Calculated properties

r2SCAN+rVV10 with independent particles and HSE06's gap, at long wavelengths gives rhombohedral Na3Cu3As2 (sodium copper arsenide) (#166) a long-wave birefringence by independent particles of 0.617 and a long-wave refractive index by independent particles of 3.44.
r2SCAN meta-GGA gives LiScPd3 (Cmmm) a resistivity at 300 K of a square wire 8 nm wide in r2SCAN of 18.1 μΩ cm.
DFT (PBEsol) predicts that Zr2CSe MAX phase has a calculated band gap of 0.00 eV. Experimentally, it has a band gap of 0 eV (211 MAX phase, hexagonal, metallic, no gap).
r2SCAN+rVV10 predicts that Lu2SbO2 (I4/mmm) has a lowest plasma frequency of any direction of 0.36 eV, a highest plasma frequency of any direction of 6.18 eV, a root-mean-square Fermi velocity of 12.36 10⁵ m/s, a resistivity times mean free path of 23.8 10⁻¹⁶ Ω m², a resistivity times mean free path, along the best axis of 15.9 10⁻¹⁶ Ω m² and a spin polarisation of the current, negative for the minority spin of 0.0 %.
r2SCAN+D4 gives ZrAsBr (Pmmn) a net magnetic moment of 0.00 μB per atom.
self-consistent phonons (a learned potential corrected by r2SCAN+rVV10, on DFT's structure as the potential relaxed it when warm) predicts that monoclinic ordered W0.5Mo0.5O3 (#7) (temperature: 300) has a lowest static frequency in the superlattice at 300 K by SCPH in a potential corrected to r2SCAN of 56 cm⁻¹, a static frequency of the softest mode that doubles the cell at 300 K by SCPH in a potential corrected to r2SCAN of 56 cm⁻¹, a static frequency of the lowest optical mode at Γ at 300 K by SCPH in a potential corrected to r2SCAN of 67 cm⁻¹, a static frequency of the lowest optical mode at Γ, if it's polar, at 300 K by SCPH in a potential corrected to r2SCAN of 67 cm⁻¹, an anharmonicity σ at 300 K by SCPH in a potential corrected to r2SCAN of 0.21 and a volume at 300 K by SCPH in a potential corrected to r2SCAN of 13.06 Å³ per atom.
r2SCAN meta-GGA predicts that KCaBi (Pnma) has a calculated band gap of 1.44 eV.
r2SCAN meta-GGA gives Sc3MgO (Pm-3m) a net magnetic moment of 0.00 μB per atom.
r2SCAN meta-GGA predicts that trigonal VWP2 (vanadium tungsten phosphide) (#164) has a width of the hyperbolic range of photon energy of 0.00 eV, a chroma C* of 4, a lightness L* of 77, a redness a* of -1, a yellowness b* of 4 and a least plasma energy over polarisations of 3.85 eV.
r2SCAN+rVV10 gives monoclinic S3O8 (#8) a calculated band gap of 5.27 eV.
r2SCAN+rVV10 gives monoclinic Cs2GeS3 (#12) a calculated band gap of 2.81 eV.
r2SCAN meta-GGA gives lambda-Ta2O5 (Pbam) a volume of 12.3 Å³ per atom. Measurements on Ta2O5 (Pmmm) find a volume of 12.73 Å³/atom (diffraction).
HSE06 hybrid DFT predicts that SmO(OH) (P21) (remark: 4f levels left out) has a calculated least direct gap of 5.59 eV.
r2SCAN+rVV10 gives rhombohedral Li3LaS2I2 (#166) a density of 4.04 g/cm³ and a cohesive energy of 3.99 eV/atom.
r2SCAN meta-GGA predicts that Ti3Mo2Si3C (P63/mcm) has a mean linear thermal expansion at 300 K in the full quasi-harmonic approximation by r2SCAN of 6.9 10⁻⁶/K and a share of the other modes' expansion at 300 K that stiffening modes cancel, by r2SCAN of 0.0 %.
r2SCAN+rVV10 predicts that orthorhombic RaAc2Te3S3 (#59) has a least plasma energy over polarisations of 0.11 eV, a share of sunlight that a flat surface absorbs of 43 %, a plasmonic quality −ε1/ε2 at 1064 nm of 6.60, a reflectance at 1064 nm of 70 %, a transmittance of daylight through a film 10 nm thick of 89 % and a contrast of the reflectance between polarisations at 1064 nm of 75 points.